gallium orthoarsenate (GaAsO4) (C2221) was studied in GGA-PBEsol, where its cell volume per atom equals 15.0 Å³/atom. Experimentally, GaAsO4 (P3121) has a volume of 13.63 Å³/atom (293 K, diffraction). Within r²SCAN+rVV10, PbSnTe2 (P21/m) is found to have a cell volume per atom of 33.1 Å³/atom. MoRu6Al5 (Immm) was studied in r²SCAN+D3(BJ), where its cell volume per atom equals 13.3 Å³/atom. Within r²SCAN, Cd2HfSnO6 (P21/c) is found to have a cell volume per atom of 12.3 Å³/atom. Within GGA-PBEsol, KRbSn2O3 (R-3m) is found to have a cell volume per atom of 22.0 Å³/atom. Y4Al3GaO12 (P-1) was studied in HSE, where its cell volume per atom equals 10.3 Å³/atom. BaCuCrS3 (P21/m) was studied in r²SCAN, where its cell volume per atom equals 20.5 Å³/atom. Within PET-OMat-S (machine-learned potential), CoSi (C2/m) is found to have a cell volume per atom of 11.9 Å³/atom. Within r²SCAN+D3(BJ), AcSbOSe2 (P4/nmm) is found to have a cell volume per atom of 25.0 Å³/atom. Within PET-MAD-S 1.6 (machine-learned potential), MgHf4Zn5 (P4/mmm) (remark: doubtful: it relaxed to a cell whose proportions differ from the given one's by over 8%) is found to have a cell volume per atom of 17.6 Å³/atom. Within GGA-PBEsol, BaAgCrTe3 (P21/m) is found to have a cell volume per atom of 27.5 Å³/atom. Within MACE-MPA-0 (machine-learned potential), beta-tellurium(VI) oxide is found to have a cell volume per atom of 12.2 Å³/atom. Experimentally, it has a volume of 11.27 Å³/atom (diffraction).